{"compound": "AlB2-type TiB2", "space_group": "P6/mmm", "method": "DFT (LDA)", "lattice constant a [Å]": 2.994, "lattice constant c [Å]": 3.159, "experiment": "a = 3.03, c = 3.23 Å (AlB2 type)"}
{"compound": "thenardite-type Cd2SiO4", "method": "revTPSS", "lattice constant a [Å]": 6.014, "lattice constant b [Å]": 9.840, "lattice constant c [Å]": 11.932, "experiment": "a = 6.011 Å (single crystal, single-crystal X-ray diffraction, on the paper's own axes)"}
{"compound": "Rh2S3", "space_group": "Pbcn", "method": "r2SCAN+rVV10", "lattice constant a [Å]": 8.485, "lattice constant b [Å]": 5.988, "lattice constant c [Å]": 6.143, "experiment": "a = 8.462, b = 5.985, c = 6.138 Å (diffraction, on the paper's own axes)"}
{"compound": "monoclinic GdCd4O(BO3)3", "space_group": "Cm", "method": "optB88-vdW", "lattice constant a [Å]": 7.975, "lattice constant b [Å]": 15.818, "lattice constant c [Å]": 3.540, "cell angle β [degrees]": 99.95}
{"compound": "tetragonal Pb2MnO4", "space_group": "P-421c", "method": "rev-vdW-DF2", "lattice constant a [Å]": 12.862, "lattice constant c [Å]": 5.161, "experiment": "a = 12.773, c = 5.142 Å (diffraction)"}
{"compound": "zircon-type YbPO4", "method": "LAK", "lattice constant a [Å]": 6.862, "lattice constant c [Å]": 6.009, "experiment": "a = 6.824, c = 5.98 Å (zircon)"}
{"compound": "A15 V3Sn", "space_group": "Pm-3n", "method": "revPBE+D3", "lattice constant a [Å]": 4.861, "experiment": "a = 4.96 Å (beta-W type, polycrystal, X-ray diffraction)"}
{"compound": "monoclinic Na2IrO3", "space_group": "C2/m", "method": "PBE+D3", "lattice constant a [Å]": 5.483, "lattice constant b [Å]": 9.459, "lattice constant c [Å]": 5.545, "cell angle β [degrees]": 109.60, "experiment": "a = 5.43, b = 9.4, c = 5.61 Å (single crystal, single-crystal XRD, on the paper's own axes)"}
{"compound": "chalcopyrite AgAlSe2", "method": "r2SCAN-L", "lattice constant a [Å]": 6.048, "lattice constant c [Å]": 10.849, "experiment": "a = 5.96, c = 10.76 Å (chalcopyrite, 298 K)"}
{"compound": "B20 CoSi", "method": "AM05", "lattice constant a [Å]": 4.378, "experiment": "a = 4.443 Å (FeSi type (B20))"}
{"compound": "monoclinic CuF2", "space_group": "P21/c", "method": "r2SCAN+rVV10", "lattice constant a [Å]": 3.311, "lattice constant b [Å]": 4.507, "lattice constant c [Å]": 5.289, "cell angle β [degrees]": 120.91, "experiment": "a = 3.302, b = 4.56, c = 5.352 Å (295 K, powder X-ray diffraction, on the paper's own axes)"}
{"compound": "geikielite (MgTiO3)", "space_group": "R-3", "method": "DFT-PBEsol", "lattice constant a [Å]": 5.051, "lattice constant c [Å]": 13.863, "experiment": "a = 5.07, c = 13.95 Å (geikielite)"}